BaAu2SnSeO3 (P1)
functional: PBEsol
theoretical band gap: 0.84 eV

Hf6PtAl2 (P-62m)
functional: r2SCAN
unit-cell edge length a: 7.902 Å
length of lattice vector c: 3.335 Å
ρ: 12.15 g/cc
mean nearest-neighbour distance: 2.825 Å
min. Al–1NN distance: 2.932 Å
largest Al–ligand distance in the first coordination shell: 2.936 Å
experiment: a = 7.905, c = 3.344 Å (polycrystal, X-ray powder diffraction)

CdSeO4 (cadmium selenate) (Cmcm)
functional: HSE06
theoretical smallest valence-to-conduction band gap at the same k-point: 4.263 eV

BaMgAg2Al (I-4m2)
functional: HSE06
theoretical band gap: 0.00 eV

Si2S3Se (Fmm2), pressurized to 12 GPa
functional: vdW-DF3-opt2
D(E) averaged from about 0.2 eV below to about 0.2 eV above EF: 0.370 states/eV per atom

VW3 (Immm), -2.4% (010) biaxial strain, out-of-plane dimension fixed
functional: r2SCAN
D(E) averaged from about 0.2 eV below to about 0.2 eV above EF: 0.369 states/eV per atom
average vF: 7.527 10⁵ m/s
strain energy per atom: 39.42 meV atom⁻¹
average in-plane normal stress (+ tensile, − compressive): -17.97 GPa

cubic double perovskite Sr2CrTaO6, AFM, alternating (111) planes
functional: r2SCAN0
magnetic moment: 0.00 μB per atom

AlB3NP3 (Pm)
functional: BEEF-vdW
heat of formation: -0.12 eV per atom

Sc2Cr2CSi2 (C2/m)
functional: PBEsol
cell volume per atom: 13.9 Å^3/atom

TiCoIrAg (P4222)
functional: r2SCAN
remark: doubtful
magnetic moment: 0.25 μB per atom

CsMg4PAs2 (P4/mmm)
functional: r2SCAN
single-crystal elastic constant C13: 11.14 GPa
single-crystal elastic constant C33: 45.65 GPa
single-crystal elastic constant C44: 12.58 GPa
Poisson's ratio νH in the Hill approximation: 0.218
longitudinal wave speed cL in a polycrystal: 4.321 km s⁻¹
speed of sound (shear waves, polycrystal): 2.596 km s⁻¹

Si2C3 (Imm2)
functional: r2SCAN-L
remark: doubtful: it includes the strain energy of another functional's geometry
heat of formation: 0.48 eV per atom